DFT results

crystal & symmetry & case & method & remark & result & observed \\
\hline
thortveitite-type Y$_2$Si$_2$O$_7$ & - & (110) slab, 10.8 Å slab & DFT-PBE & - & surface energy 0.91 J m⁻² & - \\
YNbO$_4$ & P2/c & (001) slab, 5.3 Å slab & AM05 & - & E$_{vac}$ − E$_{VBM}$ 6.98 eV & - \\
GaSb & - & (10-10)-oriented film, about 8 Å thick, with arsenic in place of the outermost antimony & DFT-PBE & - & electron affinity (EA) 4.35 eV & - \\
Ga3In2Sb5 & R3m & (11-20) surface, 8.9 Å film & DFT-PBEsol & - & E$_{vac}$ − E$_{VBM}$ 4.57 eV & - \\
ordered Cd$_{0.5}$Hg$_{0.25}$Zn$_{0.25}$Te & P3m1 & As$_\text{Te}$ defect (next to 3 Hg and 1 Zn), sublattice concentration 1/16 & DFT-r2SCAN & - & computed largest energy gap near the Fermi level 0.592 eV; computed energy separation between the highest filled and lowest empty states 0.000 eV & - \\
Sc$_2$InAl$_3$N$_6$ & P31m & Ge$_\text{N}$ defect (next to 3 Al and 1 In), sublattice concentration 1/18 & DFT-PBEsol & - & a 5.757 Å; cell parameter along the c axis 5.452 Å; mean distance between the dopant and its 4 nearest neighbours 2.410 Å; volume change per atom 4.442 % & - \\
Mo$_3$VS$_8$ & P-6m2 & Br$_\text{S}$ defect (site 2 of 4), doped with 12.5% bromine & PBE+D3(BJ) & - & M$_{tot}$ per cell 0.000 μB; highest spin moment of any atom 0.000 μB & - \\
Ga4AlAsPSb3 & P1 & - & DFT-PBE & - & volume per atom 26.6 Å3/atom & - \\
Cu & - & (0001) film, about 10 Å thick, with Au for the outermost Cu & DFT (LDA) & - & electronic DOS in a window of about ±0.2 eV centered on the Fermi energy 0.306 states/eV per atom & - \\
TaN & P-62m & (10-10) slab, 16.5 Å slab & DFT-PBE & - & electronic DOS in a window of about ±0.2 eV centered on the Fermi energy 0.243 states/eV per atom & - \\
IrCuAl2 & Cmme & (110) surface, 6.5 Å film & rev-vdW-DF2 & - & electronic DOS in a window of about ±0.2 eV centered on the Fermi energy 0.501 states/eV per atom & - \\
CoB & Pnma & (100) slab, 7.6 Å slab & rVV10 & - & electronic DOS in a window of about ±0.2 eV centered on the Fermi energy 0.711 states/eV per atom & - \\
Pb2Ge2SSeTe2 & Pmm2 & - & DFT-PBE & - & volume per atom 29.2 Å3/atom & - \\
Li$_2$AgAl & F-43m & (110) slab, 11.0 Å slab & PBE+D4 & doubtful: it includes the strain energy of another functional's geometry & surface energy 1.07 J m⁻² & - \\
B2 LaZn & - & Gd$_\text{La}$ defect, sublattice concentration 1/16 & DFT-PBE & - & electronic DOS in a window of about ±0.4 eV centered on the Fermi energy 1.040 states/eV per atom; spin polarization near E$_F$ -5.24 %; M$_{tot}$ per cell 7.388 μB; highest spin moment of any atom 7.122 μB & - \\
YB$_6$ & Pm-3m & neutral C$_\text{i}$ defect, 28-atom supercell & DFT-r2SCAN & - & largest atomic shift in the host crystal 0.409 Å & - \\
rocksalt CsF & Fm-3m & (110) slab, 12.6 Å slab & DFT (LDA) & doubtful: it includes the strain energy of another functional's geometry & surface energy 0.34 J m⁻² & - \\
RuIrSi$_4$ & P4/mmm & Co$_\text{Ru}$ defect, sublattice concentration 1/4 & DFT-PBE & - & a 3.997 Å; cell parameter along the c axis 5.681 Å; mean distance between the dopant and its 8 nearest neighbours 2.327 Å; volume change per atom -1.891 % & - \\
beta-NaAlO$_2$ & - & (010) slab, 3.5 Å slab & DFT-PBE & - & E$_{vac}$ − E$_{VBM}$ 5.32 eV & - \\
MoAl$_5$ & P6$_3$22 & (10-10) slab, 8.5 Å slab & DFT (LDA) & doubtful: it includes the strain energy of another functional's geometry & surface energy 2.19 J m⁻² & - \\
NbPS & Immm & neutral S$_\text{P}$ defect, 30-atom supercell, elemental reference states & DFT-r2SCAN & doubtful: it includes the strain energy of another functional's geometry & formation energy 0.35 eV & - \\
Co3Pd & Imm2 & (100) surface, 3.9 Å film & DFT-PBEsol & - & surface energy 2.51 J m⁻² & - \\
CuInSSe & P3m1 & (11-20) slab, 4.0 Å slab & DFT-PBEsol & - & surface energy 0.31 J m⁻² & - \\
ZB InP & - & (110) slab, 10.4 Å slab & WC & - & electron affinity (EA) 4.20 eV & electron affinity = 4.38 eV (single crystal, (110) face, photoelectric threshold minus gap) \\
Zn2Al3 & Immm & (001) surface, 7.1 Å film & DFT-PBEsol & - & electronic DOS in a window of about ±0.2 eV centered on the Fermi energy 0.485 states/eV per atom & - \\
FeNiSi$_2$ & P2$_1$ & (100) slab, 8.9 Å slab & DFT-PBE & doubtful & WF 4.57 eV & - \\
CuPt-ordered In2PAs & R3m & - & DFT-r2SCAN & - & volume per atom 27.1 Å3/atom & - \\
S & P3$_1$21 & Se$_\text{S}$ defect, sublattice concentration 1/27 & DFT-PBE & - & substitution energy E$_{sub}$ 0.10 eV & - \\
Hf$_2$Ti$_2$CN$_3$ & R-3m & neutral V$_\text{C}$ defect, 32-atom supercell, elemental reference states & PET-OMat-S (machine-learned potential) & - & formation energy 1.94 eV & - \\
half-Heusler ScAuSn & F-43m & Bi$_\text{Sn}$ defect, sublattice concentration 1/8 & DFT-r2SCAN & doubtful: it includes the strain energy of another functional's geometry & substitution energy E$_{sub}$ 0.96 eV & - \\
HfTaSe4 & P2/m & - & PBE+D3(BJ) & - & E$_{form}$ -1.04 eV per atom & - \\
Sr$_2$H$_3$NO$_6$ & P-62m & - & MACE-MPA-0 (machine-learned potential) & - & volume per atom 11.8 Å3/atom & volume = 11.20 Å³/atom (293 K, diffraction) \\